Li2HgSnS2Te2 [Ama2] was studied in PBEsol+D3 (remark: doubtful: it includes the strain energy of another functional's geometry), where its formation energy equals -0.5 eV per atom. Bi2HfN2S2 [I4/mmm] was studied in DFT-HSE06, where its computed smallest direct gap equals 0.538 eV. B1 InP (ε_biax = -1% in the (001) plane) was studied in GFN1-xTB (tight binding), where its energy relative to the unstrained cell equals 3.430 meV/atom and its mean in-plane stress, positive in tension equals -2.957 GPa. As measured, CdO (Fm-3m) has a volume of 12.94 Å³/atom (diffraction). wurtzite CdO was studied in DFT (LDA), where its volume equals 15 Å³ per atom. Sc3InGa2N6 [Amm2] was studied in DFT-PBEsol, where its volume equals 11 Å³ per atom. Measurements on unstrained GeS (orthorhombic layered, Pnma) find a hole mass of 1.59 m_e (along b, 77 K, ARPES). orthorhombic GeS [Pnma] (+5.4% shear strain between [100] and [010]) was studied in MS2, where its hole mass (harmonic mean over directions) equals 0.993 m_e. Tl2PbBr4 [C2/m] was studied in DFT-HSE06, where its computed band gap equals 3.0 eV. ScCr2Ge2 [I4/mmm] was studied in DFT-r2SCAN, where its computed band gap equals 0.0 eV. CrTi2HfN4 [R3m] was studied in DFT-PBEsol, where its density of states within about 0.2 eV of the Fermi level equals 0.331 states/eV per atom, its spin polarisation near the Fermi level equals -21.67 % and its largest spin moment on one atom equals 2.109 μB. In the lab, unstrained UCoGa5 (P4/mmm) shows a volume of 17.24 Å³/atom (diffraction). Within PET-OMat-S (machine-learned potential), UCoGa5 [P4/mmm] (+2% axial strain in the [001] direction) is found to have a volume of 18 Å³ per atom. Within DFT-PBEsol, V5Al2C3 [R-3m] is found to have a volume of 11 Å³ per atom. BaPbGa4O8 [Pm] was studied in SevenNet-l3i5 (machine-learned potential) (remark: without LO-TO splitting), where its highest zone-center phonon equals 733 cm⁻¹. Measurements on unstrained SiC (15R, R3m) find an electron mass of 1 m_e. Within BLYP, 15R-SiC (+1.5% [11-20]/[1-100] shear strain) is found to have an electron effective mass of 0.37 electron masses. FeNi9Li2 [P4/mmm] (on the lattice of FeNi9Cu2) was studied in DFT-PBEsol, where its reflectance at 589 nm equals 71.20 %, its refractive index at 589 nm equals 2.195, its extinction coefficient at 589 nm equals 4.503, its refractive index at 193 nm equals 0.911 and its extinction coefficient at 193 nm equals 1.870. Within DFT-HSE06, SrCu2GeS4 [P3221] is found to have a computed smallest direct gap of 2.497 eV and a median energy of the optical transitions of 6.606 eV. SrPdBr6 [R-3] was studied in DD-r²SCANH, where its computed band gap equals 2.1 eV. 2H-VTe2 [P63/mmc] was studied in r²SCAN+rVV10, where its bulk modulus equals 33 GPa. Within PBEsol+DMFT, RuAlO3 [R-3] is found to have a computed band gap of 0.0 eV. Within DFT-r2SCAN, SnCd2STe2 [P-3m1] is found to have a density of states within about 0.2 eV of the Fermi level of 0.143 states/eV per atom. In the lab, unstrained KSnAs (P63mc) shows an optical gap of 0.65 eV (from a Tauc plot for an indirect gap, at an unstated temperature, by diffuse reflectance). Within DFT-r2SCAN, KSnAs [P63mc] (+2% biaxial strain in the (10-10) plane, other dimensions held) is found to have a computed band gap of 0.6 eV. PdAg [Fd-3m] was studied in AM05, where its computed band gap equals 0.0 eV. VO2 [I41/a] (lattice fixed to that of NbO2) was studied in MACE-MPA-0 (machine-learned potential), where its highest zone-centre vibration of the computed cell equals 688.4 cm⁻¹. CaGa4O7 [C2/c] (+1.6% axial strain in the [100] direction) was studied in DFT-PBEsol, where its electron effective mass equals 0.35 electron masses. Within DFT-PBEsol, CrAl [Fd-3m] ((110) in-plane biaxial strain of +3%, no out-of-plane cell relaxation) is found to have a mean distance to the nearest neighbour of 2.556 Å, a shortest distance from Al to its first shell of neighbours of 2.580 Å and a longest distance from Al to its first shell of neighbours of 2.609 Å.